NaSc₂BiO₆ [R3, #146] by SevenNet-0 (machine-learned potential) -> formation enthalpy -2.34 eV atom⁻¹
MnW5 [Cmmm], spins ferromagnetic by GGA-PBEsol -> formation enthalpy 0.09 eV atom⁻¹
Zr₃MoC₄ [I4/mmm, #139] by r2SCAN+SOC -> formation enthalpy -0.76 eV atom⁻¹
Mg₅Pt₃ [Cmmm, #65] by r²SCAN -> electronic density of states near the Fermi level (within about 0.2 eV) 0.294 states/eV per atom
ZnAg₂Mn₂O₆ [R3̄, #148] by r²SCAN -> hole conductivity effective mass (directional harmonic mean) 1.692 m₀, highest spin magnetic moment among all atomic sites 2.906 μB
D019 Ti₃Al by LDA (remark: doubtful: it includes the strain energy of another functional's geometry) -> formation enthalpy -0.29 eV atom⁻¹ [measured: formation enthalpy = -100 kJ/mol]
ordered Cd₀.₅Hg₀.₅S [Pna2₁, #33], (001) plane strained biaxially by +1.5%, remaining dimensions unchanged by PBEsol+D3(BJ) -> calculated energy gap 0.21 eV
Sn₂CuTe₂F₂ [P4̄m2, #115] by GGA-PBEsol (remark: doubtful) -> electronic density of states near the Fermi level (within about 0.4 eV) 0.391 states/eV per atom